HSE06 hybrid DFT predicts that ZrPdNiSi2 (I-4m2) (remark: without LO-TO splitting) has a highest Γ-point phonon frequency of 514 cm-1.
HSEsol predicts that tetragonal SrCuO2 (+1.5% uniaxial strain along [100]) (remark: without LO-TO splitting) has a highest Γ-point phonon frequency of 557 cm-1. Measurements on unstrained SrCuO2 (Cmcm) find a highest zone-centre phonon of 580 cm⁻¹ (single crystal, polarized far-infrared reflectivity fit).
DFT (PBEsol) predicts that K2CoF2Br2 (C2/m) (+2% biaxial strain in the (001) plane) (remark: without LO-TO splitting) has a highest Γ-point phonon frequency of 448 cm-1.
HSE12s gives NbMn4In (F-43m) (remark: without LO-TO splitting) a highest Γ-point phonon frequency of 362 cm-1.
PET-OMat-S (machine-learned potential) predicts that Sn2As2Te5 (Cm) (on the lattice of Sn2Sb2Te5) (remark: without LO-TO splitting) has a highest Γ-point phonon frequency of 161 cm-1.
r2SCAN meta-GGA predicts that Pd3In2 (I4/mmm) (on the lattice of Pd3Al2) (remark: without LO-TO splitting) has a highest Γ-point phonon frequency of 241 cm-1.
DFT (PBEsol) predicts that Mg2Sc2MoWO8 (C2/m) (remark: not the ground state; without LO-TO splitting) has a highest Γ-point phonon frequency of 662 cm-1.
DFT (PBEsol) gives MgBeGe2As4 (I-4) (on the lattice of MgBeSi2As4) (remark: without LO-TO splitting) a highest Γ-point phonon frequency of 517 cm-1.
DFT-LDA gives KBrI2 (P63/mmc) (remark: without LO-TO splitting) a highest Γ-point phonon frequency of 200 cm-1.
DFT (PBEsol) gives Sr4YSc7O16 (Pm) (remark: without LO-TO splitting) a highest Γ-point phonon frequency of 642 cm-1.
DFT (PBEsol) predicts that SnSiO4 (I41/a) (remark: without LO-TO splitting) has a highest Γ-point phonon frequency of 886 cm-1.
DFT (PBEsol) predicts that Ta2W3Ti2 (R-3m) (remark: without LO-TO splitting) has a highest Γ-point phonon frequency of 248 cm-1.
HSE06 hybrid DFT predicts that Ba3Au2Cu2As4 (P-3m1) (remark: without LO-TO splitting) has a highest Γ-point phonon frequency of 206 cm-1.
DFT (PBEsol) gives L12 PtCu3 (+3% uniaxial strain along [110]) (remark: without LO-TO splitting) a highest Γ-point phonon frequency of 240 cm-1.
DFT (PBEsol) predicts that TiRh5 (Cmmm) (at 10 GPa) (remark: without LO-TO splitting) has a highest Γ-point phonon frequency of 281 cm-1.
r2SCAN meta-GGA predicts that CrTiCN (R3m) (at 7.5 GPa) (remark: without LO-TO splitting) has a highest Γ-point phonon frequency of 713 cm-1.
vdW-DF-cx predicts that AgYTe2 (R3m) (remark: without LO-TO splitting) has a highest Γ-point phonon frequency of 221 cm-1.
r2SCAN meta-GGA gives Mo2N (R-3m) (remark: without LO-TO splitting) a highest Γ-point phonon frequency of 625 cm-1.
rVV10 gives In2GeF4 (I4/mmm) (remark: without LO-TO splitting) a highest Γ-point phonon frequency of 343 cm-1.
rVV10 predicts that HfZr3Se6Te2 (P3m1) (+0.75% biaxial strain in the (0001) plane) (remark: without LO-TO splitting) has a highest Γ-point phonon frequency of 236 cm-1.
HSEsol predicts that Rh2NiAl (P4/mmm) (remark: without LO-TO splitting) has a highest Γ-point phonon frequency of 334 cm-1.
HISS predicts that MnAl3 (Pm-3m) (at 12 GPa) (remark: doubtful; without LO-TO splitting) has a highest Γ-point phonon frequency of 381 cm-1.
r2SCAN meta-GGA gives YNaSSe (Cmmm) (remark: without LO-TO splitting) a highest Γ-point phonon frequency of 325 cm-1.
SevenNet-l3i5+D3(BJ) (machine-learned potential) predicts that Ba2OsBiO6 (R-3) (at 1.5 GPa) (remark: not the ground state; without LO-TO splitting) has a highest Γ-point phonon frequency of 716 cm-1.
SevenNet-0+D3(BJ) (machine-learned potential) gives ScSeCl (F-43m) (remark: without LO-TO splitting) a highest Γ-point phonon frequency of 191 cm-1.
r2SCAN meta-GGA gives B3 AlAs (remark: without LO-TO splitting) a highest Γ-point phonon frequency of 358 cm-1. Experiment gives it a highest zone-centre phonon of 363 cm⁻¹ (zinc blende, Raman).
r2SCAN+D4 predicts that KCuCl2 (I-42d) (-0.75% biaxial strain in the (001) plane) (remark: without LO-TO splitting) has a highest Γ-point phonon frequency of 270 cm-1.
SevenNet-0 (machine-learned potential) gives Co3PtN (Pm-3m) (-2% biaxial strain in the (001) plane) (remark: without LO-TO splitting) a highest Γ-point phonon frequency of 478 cm-1.
PET-OMAD-S (machine-learned potential) predicts that Nb4Pd (Fmmm) (remark: without LO-TO splitting) has a highest Γ-point phonon frequency of 205 cm-1.
SevenNet-l3i5 (machine-learned potential) gives Ti2SiC (P4/mmm) (-0.5% uniaxial strain along [100]) (remark: without LO-TO splitting) a highest Γ-point phonon frequency of 527 cm-1.
DFT (PBEsol) gives Na4H4TeS3 (P1) (remark: without LO-TO splitting) a highest Γ-point phonon frequency of 3894 cm-1.
r2SCAN meta-GGA predicts that CdMg4SSe4 (I-4m2) (remark: without LO-TO splitting) has a highest Γ-point phonon frequency of 356 cm-1.